DFT results

We ran rev-vdW-DF2 on C4H5BrClN3 (P-1) and found that its average volume per atom is 11.9 Å^3/atom. As measured, it has a volume of 11.97 Å³/atom (158 K, diffraction).